Computed values

Formula  Symmetry  Case  Method  Remark  Result  observed
WMoSe2S2  P3m1  neutral W vacancy (next to 6 S), 36-atom cell, from the pure elements  PET-OMAD-S (machine-learned potential)  doubtful: it includes the strain energy of another functional's geometry  defect formation energy 5.8 eV  -
InAlO3  R3c  -  DFT-r2SCAN  -  volume 10 Å³ per atom  -
monoclinic GeSi2  C2/m  neutral Ge on the Si site (Ge_Si) (next to 2 Ge and 2 Si), 36-atom supercell under -3% (001) biaxial strain ({311} of the parent cubic lattice)  HSE06@PBE  -  calculated widest gap near the Fermi level 0.694 eV; calculated gap between filled and empty levels 0.694 eV  -
tetragonal In5P3As2  I-4m2  (1 0 0)-oriented surface, 6.3 Å thick  DFT-PBEsol  -  ionization potential 5.0 eV  -
trigonal MgZn2O3  P3m1  neutral O monovacancy (V_O) (site 5 of 6), supercell of 36 atoms  DFT-PBEsol  -  mean outward shift of the defect site's first shell of neighbours -0.217 Å; largest shift of a host atom 0.319 Å  -
orthorhombic PtNiCu2  Pmm2  -  DFT-PBE  -  calculated band gap 0.0 eV  -
Ge-I  -  (1 1 0)-oriented surface, 4.0 Å layer with hydrogen surface passivation  SCAN  -  ionization potential 5.1 eV  -
trigonal HfWS2Se2  P3m1  neutral Se monovacancy (V_Se) (next to 3 W), vs. pure elements, 24 atoms/cell  optB88-vdW  doubtful: it includes the strain energy of another functional's geometry  defect formation energy 3.7 eV  -
monoclinic ZrTi3Cr2N6  P2/m  -  DFT (LDA)  doubtful: it includes the strain energy of another functional's geometry  energy of formation -1.6 eV per atom  -
monoclinic Mg4Ni3  C2/m  (1 1 0)-oriented surface, 11.4 Å thick  r2SCAN+rVV10  -  density of states within about 0.2 eV of the Fermi level 0.625 states/eV per atom  -
thortveitite-type Y2Si2O7  -  (1 1 0)-oriented surface, 10.7 Å thick  HSE06@PBE  -  calculated smallest direct gap 5.938 eV  -
TiN  I4/mmm  O substituting for N, under -1% of biaxial strain in the (001) plane, 1 in 16  DFT-PBEsol  -  density of states within about 0.4 eV of the Fermi level 0.382 states/eV per atom  -
tetragonal GaTaO4  I4_1/amd  (1 1 0)-oriented surface, 9.1 Å thick  HSE06@PBE  -  calculated band gap 5.1 eV  bulk GaTaO4 (P2/c): band gap 4.61 eV (powder, diffuse reflectance)
tetragonal Mo3WGe4Si4  I4mm  -  r2SCAN+SOC  doubtful: it includes the strain energy of another functional's geometry  energy of formation -0.2 eV per atom  -
hexagonal TaInSe2  P-6m2  (11-20)-oriented surface, 10.2 Å thick  DFT-PBEsol  -  surface energy 0.9 J/m²  -
SrAg2Ga  R-3m  Ca substituting for Sr, 25% Ca  DFT-PBEsol  -  density of states within about 0.4 eV of the Fermi level 0.474 states/eV per atom  -
HfZrO4  C2/m  sheet, 2 layers  rev-vdW-DF2  -  electron affinity 3.7 eV  -
trigonal GeSi5  P3m1  substitutional Al on the Ge site (Al_Ge) (site 2 of 2), 1 out of 6  DFT-PBE  -  calculated widest gap near the Fermi level 0.319 eV; calculated gap between filled and empty levels 0.000 eV  -
Re3Se4Cl  P-1  sheet, 2 layers  DFT (LDA)  -  calculated smallest direct gap 1.235 eV  -
monoclinic Ge3Si3N8  Pm  neutral Ge monovacancy (V_Ge) (site 1 of 3), supercell of 28 atoms  DFT (LDA)  doubtful: the moment doesn't fit the electron count, so bands are partly filled on this k-mesh  net spin moment of the cell 3.758 μB; largest spin moment on one atom 0.340 μB  -
trigonal CdZn3O4  P3m1  substitutional N on the O site (N_O) (site 3 of 8), 1 out of 24  PBE+D3  doubtful: the moment doesn't fit the electron count, so bands are partly filled on this k-mesh  net spin moment of the cell 0.753 μB; largest spin moment on one atom 0.324 μB  -
CdSnO3  C2/m  -  DFT-PBEsol  -  mean electron mass 0.20 electron masses  -
CrB-type SrSi  -  (1 0 0)-oriented surface, 7.2 Å thick  PBE+D3  doubtful: it includes the strain energy of another functional's geometry  surface energy 1.1 J/m²  -
triclinic LiZnPTe3Se  P1  -  DFT-PBEsol  doubtful: the cells may differ in a second way, such as a distortion that only some of them made, so their differences needn't come from the stated change  mean distance from Te to its 3 nearest neighbours 2.653 Å  -